SevenNet-l3i5 (machine-learned potential) run on rock-salt ZnO in Fm-3m, -2% biaxial strain in the (111) plane finished: atomic volume = 10 A^3/atom [experimental value: unstrained ZnO (P63mc): volume 11.90 Å³/atom (298 K, diffraction)]
PBE+U run on TmEuPd₂Ge₄ in Immm, No. 71 finished: atomic volume = 20 A^3/atom
MACE-MPA-0 (machine-learned potential) run on rock-salt YSb in Fm3̄m, No. 225 finished: atomic volume = 30 A^3/atom [experimental value: volume 29.28 Å³/atom (diffraction)]
rigid-ion Morse (force field) run on Ba2ZrTiO6 in P4/mmm, +1% biaxial strain in the (100) plane finished: atomic volume = 14 A^3/atom
rVV10 run on α-MoCl3 in C2/m finished: atomic volume = 23 A^3/atom [experimental value: volume 22.22 Å³/atom (diffraction)]
DFT (PBEsol) run on matlockite-type BaFI in P4/nmm, No. 129 finished: atomic volume = 28 A^3/atom [experimental value: volume 28.74 Å³/atom (diffraction)]
optB88-vdW run on Zn5S4Se in I-4m2, -1.2% biaxial strain in the (001) plane finished: atomic volume = 21 A^3/atom
DFT (PBEsol) run on RbAl₃C₅ in Amm2, No. 38 finished: atomic volume = 21 A^3/atom